DFT results

Crystal	Symmetry	Case	Method	Remark	Result	experimental value
PbSnSSe	R3m	-	optB88-vdW	-	lowest optical phonon at the zone centre (negative if imaginary) 37.33 cm⁻¹	-
NbMoN2	P-3m1	+3% uniaxial deformation along [0001], cell otherwise fixed	DFT (PBE)	doubtful	energy relative to the unstrained cell 20.99 meV/atom	-
VCo6Ge3Si3	P6mm	-	PET-OMat-S (machine-learned potential)	-	shear modulus (Hill average) 105.7 GPa; Young's modulus (Hill average) 265.6 GPa; elastic constant C11 300.8 GPa; elastic constant C12 99.65 GPa; elastic constant C13 106.5 GPa; elastic constant C33 427.1 GPa	-
PdAg2Cu3Sn2	Pm	-2.4% uniaxial deformation along [100], cell otherwise fixed	DFT (LDA)	-	theoretical band gap 0.00 eV	-
Al2Cu	Immm	-	DFT (PBE)	-	density of states within about 0.2 eV of the Fermi level 0.345 states/eV per atom; mean Fermi velocity 10.82 10⁵ m/s; Drude plasma energy (mean over directions) 9.724 eV; resistivity times mean free path, ρλ (mean over directions) 6.693 10⁻¹⁶ Ω m²	-
LaScAl2O6	Imm2	(010) biaxial strain, ε = +4.5%	DFT (PBEsol)	-	longest distance from Sc to its first shell of neighbours 2.289 Å; strain normal to the (010) plane -3.091 %	-
MgCd2ZnO4	P3m1	-	PET-OMat-S (machine-learned potential)	-	volume 14.6 Å³ per atom	-
PbS2O5	P21/c	(001) biaxial strain, ε = +1%	HSE06@PBE	-	theoretical smallest direct gap 5.069 eV	-
Ga2S3	R-3c	-	HSEsol	-	theoretical band gap 1.15 eV	Ga2S3 (monoclinic, Cc): band gap 3.05 eV (single crystal, 300 K, thermoreflectance)
RhNi2Cu2	I4/mmm	lattice parameters set to CoNi2Cu2 values	DFT (PBEsol)	-	net moment 0.25 μB per atom	-
Ca6N2PSb	P4/mmm	-	PET-OMat-S (machine-learned potential)	-	energy of formation -1.08 eV per atom	-
Cd4Mg3ZnTe8	I-4m2	at 1 GPa	DFT (PBEsol)	-	lattice constant a 9.030 Å; lattice constant c 12.67 Å; density 5.170 g/cm³; mean distance to the nearest neighbour 2.723 Å; shortest distance from Zn to its first shell of neighbours 2.647 Å; longest distance from Zn to its first shell of neighbours 2.647 Å	-
fcc Au	-	-	rev-vdW-DF2	-	elastic constant C44 33.15 GPa; Poisson's ratio (Hill average) 0.434; longitudinal speed of sound in a polycrystal 3.181 km/s; transverse speed of sound in a polycrystal 1.088 km/s; elastic Debye temperature 141.7 K	C44 42 GPa (cubic, single crystal, 296.5 K), Poisson's ratio 0.44 (fcc), longitudinal speed of sound 3.24 km/s (approximate), transverse speed of sound 1.2 km/s (approximate), Debye temperature 178 K (fcc, 298 K, calorimetric)
CaHBr	-	2D form	DFT (PBE)	-	mean electron mass 0.68 electron masses	-
Cu4Ag2GaSn	Amm2	(010) biaxial strain, ε = -2%	DFT (PBEsol)	-	density of states within about 0.2 eV of the Fermi level 0.265 states/eV per atom; energy relative to the unstrained cell 2.158 meV/atom; mean in-plane stress, positive in tension -1.457 GPa	-
CaMgAsI	Pmm2	-	DFT (LDA)	without LO-TO splitting	top optical phonon 346 cm⁻¹	-
fcc Hf	-	-	AM05	-	density of states within about 0.2 eV of the Fermi level 1.398 states/eV per atom; mean Fermi velocity 4.880 10⁵ m/s; shear modulus (Hill average) 46.61 GPa; Young's modulus (Hill average) 123.0 GPa; elastic constant C11 146.5 GPa; elastic constant C12 97.73 GPa	Hf (P63/mmc): shear modulus 55.8 GPa (polycrystal average from elastic constants); Hf (hcp, P63/mmc): Young's modulus 141 GPa
KLaZr2O6	Pmma	(001) biaxial strain, ε = -1.5%	CHGNet 0.3.0 (machine-learned potential)	-	energy relative to the unstrained cell 4.482 meV/atom; mean in-plane stress, positive in tension -3.388 GPa	-
high quartz (SiO2)	-	(11-20) biaxial strain, ε = +1%	DFT (PBE)	-	theoretical band gap 5.39 eV	unstrained SiO2 (P3221): optical gap 9.65 eV (low-loss EELS onset)
W4Te3S5	-	2D form, in-plane εxx = εyy = +1.5%	DFT (PBEsol)	-	density of states within about 0.2 eV of the Fermi level 0.199 states/eV per atom; energy relative to the unstrained cell 5.797 meV/atom; mean in-plane stress, positive in tension 2.062 N/m	-
PtNiSi2	Pmn21	-	WC	-	density of states within about 0.2 eV of the Fermi level 0.291 states/eV per atom	-
HgZn2SeTe2	P3m1	-	PBEsol+D3(BJ)	-	lowest optical phonon at the zone centre (negative if imaginary) 24.50 cm⁻¹	-
CaF2	Pnnm	-	DFT (PBEsol)	-	shear modulus (Hill average) 23.81 GPa; Young's modulus (Hill average) 63.97 GPa; Poisson's ratio (Hill average) 0.343; longitudinal speed of sound in a polycrystal 6.018 km/s; transverse speed of sound in a polycrystal 2.939 km/s	CaF2 (Fm-3m): Young's modulus 98.6 GPa (298 K, Irtran 3), longitudinal speed of sound 6800 m/s, transverse speed of sound 3.68 km/s (273.1 K, Hill average of single-crystal constants); CaF2 (cubic, Fm-3m): shear modulus 42 GPa (polycrystal, 293 K); CaF2 (fluorite, Fm-3m): Poisson's ratio 0.29
IrNiSi4	P4/mmm	-	MACE-MPA-0 (machine-learned potential)	-	shear modulus (Hill average) 40.20 GPa; Young's modulus (Hill average) 111.8 GPa; elastic constant C11 226.8 GPa; elastic constant C12 134.2 GPa; elastic constant C13 148.1 GPa; elastic constant C33 217.2 GPa	-
In2AuSb3	P-3m1	-	revPBE+D3(BJ)	-	volume 25.6 Å³ per atom	-
Na2ClBr	R-3m	-	DFT (PBE)	doubtful; without LO-TO splitting	top optical phonon 215 cm⁻¹	-
AgNi	P4/mmm	-2.4% uniaxial strain along [001]	EAM (force field)	-	volume 14.5 Å³ per atom	-
ilmenite-type LiNbO3	R-3	-	DFT (PBE)	doubtful: it includes the strain energy of another functional's geometry	energy of formation -2.57 eV per atom	LiNbO3 (R3c): formation enthalpy -1338 kJ/mol, or -2.774 eV/atom
GaAlO3	R-3	(0001) biaxial strain, ε = -0.8%	DFT (PBE)	-	lowest optical phonon at the zone centre (negative if imaginary) 169.7 cm⁻¹	-
Na8InHg3Pb4	P-6m2	-	PET-MAD-S 1.6 (machine-learned potential)	-	energy of formation -0.23 eV per atom	-
GaAl3N4	P3m1	(0001) biaxial strain, ε = -1%	DFT (PBEsol)	-	static permittivity 8.8	-
Ag3Cu3Sn2	Amm2	(001) biaxial strain, ε = -1.6%	DFT (LDA)	-	theoretical band gap 0.00 eV	-